r2SCAN gives the (001) facet of SrZrO3 in C2/c (5.5 Å film) a theoretical smallest direct gap of 3.925 eV.
HSE06 predicts that Cd3ZnS4 in R3m has a theoretical smallest direct gap of 2.218 eV.
HSE06+D3 predicts that FeC6Sn2N6 in P-3 has a theoretical smallest direct gap of 4.980 eV and a hole mass (harmonic mean over directions) of 3.284 m_e.
HSE06+D3 gives a 2D slab of TiSn3S7Se in Pm (1 layer) a theoretical smallest direct gap of 1.585 eV.
HSEsol predicts that the (110) facet of YTaN2O in Pmc2_1 (12.5 Å film) has a theoretical smallest direct gap of 3.492 eV. When bulk YTaN2O (alloy, Pnma) is measured, the band gap is 2.1 eV (diffuse reflectance).
HSE06 predicts that the (11-20) facet of Ga2Al3P5 in R3m (3.9 Å film) has a theoretical smallest direct gap of 3.034 eV.
HISS predicts that the (010) facet of AgZnGaS3 in Cm (5.7 Å film) has a theoretical smallest direct gap of 3.350 eV.
BEEF-vdW predicts that Ga5P3As2 in Cm (remark: doubtful: the result may owe much to the strain of another method's geometry) has a theoretical smallest direct gap of 1.192 eV. As measured, GaP0.6As0.4 (alloy, F-43m) has a smallest direct gap of 2.16 eV (polycrystal, 1e+17 carriers per cm³, 300 K, electroreflectance).